First-principles data

Calculations on ThCr2Si2-type Ni2KSe2 (I4/mmm) with DFT (PBE) yield a density of 5.076 g/cm³, a mean distance to the nearest neighbour of 2.590 Å, a lattice constant a of 3.962 Å, a lattice constant c of 13.10 Å and a mean distance from the K site to its 8 nearest neighbours of 3.413 Å. Measurements on it find a = 3.91, c = 13.414 Å (tetragonal ThCr2Si2-type, powder, diffraction).
With MACE-MPA-0 (machine-learned potential), we obtain for AuInTe2 (P3m1) an elastic constant C11 of 68.52 GPa, an elastic constant C12 of 44.12 GPa, an elastic constant C13 of 9.96 GPa, an elastic constant C33 of 30.53 GPa and an elastic constant C44 of -1.42 GPa.